Task: estimate the TPSS result for Sn2S3Se (Pm) (remark: doubtful: it includes the strain energy of another functional's geometry).
Answer: ΔE relative to the Cm configuration 0.068 meV atom⁻¹

Q: What does rev-vdW-DF2 give for 6R-tantalum(IV) sulfide?
A: The cell volume per atom is 19.0 Å3/atom.
In experiments on TaS2 (Fmm2), the volume is 35.06 Å³/atom (diffraction).